First-principles data

GGA-PBEsol gives S2TeY2 in I4/mmm, #139 a V/N of 26.0 A^3/atom.
HSE gives AgCuS in Cmcm, #63 (ε_biax = -1% in the (001) plane) a computed E_gap of 0.65 eV. Measurements on unstrained AgCuS (room-temperature orthorhombic (beta), Cmc21) find a band gap of 1.25 eV (powder, 300 K, diffuse reflectance).
GAM gives Al6C3N2 in R-3m, #166 (+1% [1-100] uniaxial strain) a V/N of 11.3 A^3/atom. Experiment gives unstrained Al6C3N2 (R-3m) a volume of 11.08 Å³/atom (diffraction).
HSE predicts that LiBSe2 in I-42d (-1% uniaxial strain along [001]) has a computed direct band gap of 2.795 eV, a hole effective mass (harmonic mean over directions) of 0.371 m₀, a median optical transition energy of 7.154 eV, an energy difference ΔE with respect to the unstrained lattice of 0.228 meV/atom and a longitudinal stress in uniaxial tension (+) or compression (−) of -0.375 GPa.
SevenNet-0 (machine-learned potential) gives Ta2W5 in C2/m, #12 a lowest zone-center optical phonon frequency (negative if imaginary) of 77.16 1/cm.
HSE predicts that Al2LaPd2 in P4/nmm, #129 (ε_biax = +1% in the (001) plane) has a V/N of 19.9 A^3/atom.
r²SCAN predicts that wolframite-type MnMoO4 in P2/c (-1.5% biaxial strain in the (001) plane) has a unit-cell edge length a of 4.685 angstrom, a lattice parameter b of 5.645 angstrom, a c lattice constant of 5.013 angstrom, a mass density of 5.383 g/cm³, an average nearest-neighbor distance ⟨dNN⟩ of 1.872 angstrom and a min. Mo–1NN distance of 1.793 angstrom. In the lab, unstrained MnMoO4 (α, C2/m) shows a density of 4.05 g/cm³ (297 K, pycnometry).
GFN1-xTB (tight binding) predicts that In5AlP5Sb in Pmm2 has a V/N of 26.5 A^3/atom.
HISS gives C6H16O14 in P-1 (-1% biaxial strain in the (001) plane) a computed E_gap of 7.76 eV.
PBEsol+DMFT gives NbO-type MoN a computed E_gap of 0.00 eV. When MoN (phase not stated) is measured, the band gap is 0 eV (a metal, no gap).
HSE12s predicts that Co2Cr2Nb3V in Cmmm, #65 has a density of states N(E) averaged over approximately EF ± 0.4 eV of 0.508 states/eV per atom.
TPSS predicts that O3W in P4/nmm, #129 (applied [001]–[100] shear of +2.25%) has an energy difference ΔE with respect to the unstrained lattice of 1.336 meV/atom and a shear stress of 1.335 GPa.
GGA-PBEsol predicts that TiO in P-62m has a bulk modulus B of 237 GPa.
HSE predicts that CrMoN2 in P4/mmm, #123 (at 3 GPa) (remark: doubtful: the run may have ended in a false, metastable or unconverged electronic or spin state) has a maximum local spin moment of 2.704 μB.
r²SCAN predicts that CeIr3 in R-3m, #166 (-0.8% [11-20] uniaxial strain) has a mass density of 16.71 g/cm³ and a mean transverse strain ε_trans of 0.322 %.
r²SCAN gives Fe3Mn4Ni in I4/mmm, #139 a V/N of 11.9 A^3/atom.
r2SCAN+D3(BJ) predicts that C9H5F3MoO3 in P1 (at 8 GPa) has a maximum distance from H to its first-shell neighbors of 1.072 angstrom and a volumetric strain of -22.36 %.
MACE-MPA-0 (machine-learned potential) gives MgCdZn4Se6 in Cm a V/N of 25.3 A^3/atom.
GGA-PBEsol predicts that F3In2 in C2/m, #12 has a formation energy from the elements of -1.99 eV per atom.
SCAN gives BaCrLi2O4 in I-42m, #121 a hole effective mass (harmonic mean over directions) of 2.293 m₀ and a maximum local spin moment of 1.792 μB.
HSE06+D3 gives CH4P2Te in P21212, #18 (at 0.5 GPa) a computed E_gap of 0.98 eV.
LDA gives CCdMnSc2 in P4/mmm, #123 (remark: not the ground state; doubtful) a formation energy from the elements of -0.42 eV per atom.
LDA gives CaCuSe4Zn2 in I-42m, #121 a formation energy from the elements of -0.64 eV per atom.
GGA-PBEsol predicts that Au4HfSc5 in P4/mmm, #123 has a V/N of 19.6 A^3/atom.